Computed values

compound & space group & method & remark & atomic volume [Å3/atom] & experiment \\
\hline
Co2Si & Pnma & r²SCAN+D3 & - & 10.3 & volume 10.89 Å³/atom (diffraction) \\
calcite-type cadmium(II) carbonate & - & DFT (PBE) & - & 12.0 & volume 11.39 Å³/atom (diffraction) \\
tetragonal palladium(II) sulfide & - & HSEsol & - & 16.7 & volume 17.07 Å³/atom (diffraction) \\
CePt & Cmcm & LAK & - & 26.1 & volume 23.78 Å³/atom (diffraction) \\
inyoite (CaB$_{3}$O$_{3}$(OH)$_{5}$·4H$_{2}$O) & - & rev-vdW-DF2 & it relaxed far from the starting structure & 8.2 & - \\
CdCl2 & R-3m & revPBE & it relaxed far from the starting structure & 36.0 & volume 24.94 Å³/atom (diffraction) \\
ε-iron monosilicide & P2$_{1}$3 & DFT (r2SCAN) & - & 11.0 & - \\
tetragonal barium titanium oxide & - & revTPSS & - & 12.9 & volume 12.81 Å³/atom (298 K, diffraction) \\
L12 PdCu$_{3}$ & Pm$\bar{3}$m & DFT (r2SCAN) & - & 12.4 & volume 12.56 Å³/atom (diffraction) \\
C15 YIr$_{2}$ & Fd$\bar{3}$m & PBE0 & - & 17.7 & volume 17.58 Å³/atom (diffraction) \\
La-Rh compound LaRh & Cmcm & optB88-vdW & - & 23.7 & - \\
sodium sulphite (Na$_{2}$SO$_{3}$) & P$\bar{3}$ & HSEsol & - & 12.8 & volume 13.10 Å³/atom (diffraction) \\
orthorhombic perovskite neodymium scandium oxide & - & vdW-DF3-opt2 & - & 12.9 & volume 12.91 Å³/atom (diffraction) \\
nickel sulphate (NiSO$_{4}$) & Cmcm & PET-OMATPES (a learned potential that was trained on r²SCAN), at its own relaxed structure and not DFT's & - & 10.5 & volume 10.68 Å³/atom (diffraction) \\
barium iron selenide BaFe$_{2}$Se$_{3}$ & Pnma & PBE0 & - & 26.0 & volume 24.50 Å³/atom (5 K, diffraction) \\
Gd$_{4}$GaSbS$_{9}$ & Aea2 & HSE06+D3 & - & 21.3 & volume 22.16 Å³/atom (293 K, diffraction) \\
monoclinic strontium chromate(VI) & - & optB86b-vdW & - & 14.3 & volume 14.26 Å³/atom (diffraction) \\
D022 VNi$_{3}$ & I4/mmm & DFT (PBEsol) & - & 10.8 & volume 11.31 Å³/atom (diffraction) \\
type-I clathrate K$_{4}$Si$_{23}$ & - & revPBE & - & 20.9 & volume 20.24 Å³/atom (diffraction) \\
L21 Rh$_{2}$CuSn & - & DFT (PBE) & - & 15.0 & volume 14.51 Å³/atom (diffraction) \\
zinc dibromide (ZnBr$_{2}$) & I4$_{1}$/acd & DFT (PBEsol) & - & 31.1 & volume 29.42 Å³/atom (diffraction) \\
Sm$_{4}$GaSbS$_{9}$ & Aea2 & optB86b-vdW & - & 22.6 & volume 22.52 Å³/atom (293 K, diffraction) \\
D022 VPt$_{3}$ & I4/mmm & HSEsol & - & 14.4 & volume 14.36 Å³/atom (diffraction) \\
PdIn & Pm-3m & LAK & - & 18.7 & - \\